First-principles data

With r2SCANh, we obtain for Lu2W3O12 (space group P-421m) a computed band gap of 5.5 eV.
Calculations on W₂TeS₃ (space group No. 6) (temperature: 300) with r2SCAN+rVV10 yield a lattice thermal conductivity in its best direction at 300 K by the Boltzmann equation in r2SCAN of 58.77 W/(m K), a mean lattice thermal conductivity with one isotope of each element at 300 K by the Boltzmann equation in r2SCAN of 37.62 W/(m K), a share of the heat-carrying phonons' scattering that is by four-phonon collisions at 300 K by the Boltzmann equation in r2SCAN of 2.7 %, a free path beyond which half of the heat is carried at 300 K by the Boltzmann equation in r2SCAN of 162.5 nm, a lattice thermal conductivity along a at 300 K by the Boltzmann equation in r2SCAN of 43.03 W/(m K) and a lattice thermal conductivity along b at 300 K by the Boltzmann equation in r2SCAN of 58.77 W/(m K).
Calculations on the (01-12) surface of WB2 (space group R-3m) with r2SCAN meta-GGA yield a surface energy of 2.9 J/m².
Calculations on magnesium tungsten oxide (Mg₂W₃O₈) (space group No. 186) (temperature: 300) with HSE06 hybrid DFT yield a lattice thermal conductivity in its best direction at 300 K by the Boltzmann equation in HSE06 of 23.91 W/(m K), a mean lattice thermal conductivity with one isotope of each element at 300 K by the Boltzmann equation in HSE06 of 19.84 W/(m K), a share of the heat-carrying phonons' scattering that is by four-phonon collisions at 300 K by the Boltzmann equation in HSE06 of 2.0 %, a free path beyond which half of the heat is carried at 300 K by the Boltzmann equation in HSE06 of 96.1 nm, a lattice thermal conductivity along a at 300 K by the Boltzmann equation in HSE06 of 23.91 W/(m K) and a lattice thermal conductivity along b at 300 K by the Boltzmann equation in HSE06 of 23.91 W/(m K).
Calculations on cadmium zinc beryllium telluride (Cd₂ZnBe₇Te₁₀) (space group No. 25) (temperature: 300) with Boltzmann equation in r2SCAN+rVV10 yield a mean lattice thermal conductivity at 300 K by the Boltzmann equation in r2SCAN of 8.66 W/(m K), a lattice thermal conductivity in r2SCAN with dispersion forces at 300 K in the worst direction of 3.27 W/(m K), a ratio of the lattice thermal conductivity in r2SCAN with dispersion forces at 300 K in the best direction to that in the worst of 3.5, a mean width of the phonons, as a share of their frequency, in r2SCAN with dispersion forces at 300 K of 0.7 % and a share of the lattice thermal conductivity that is tunnelling between modes at 300 K by the Boltzmann equation in r2SCAN of 1.52 %.
Calculations on Rb₃ScP₂O₈ (space group No. 164) with G0W0 with spin-orbit coupling yield a computed band gap of 8.0 eV.
Calculations on α-quartz GeO₂ with B3LYP yield a volume of 15 Å³ per atom. Experiment gives it a volume of 13.53 Å³/atom (diffraction).
Calculations on KTe₂O₆ (space group No. 12) with r2SCAN meta-GGA yield an energy of formation of -1.3 eV per atom.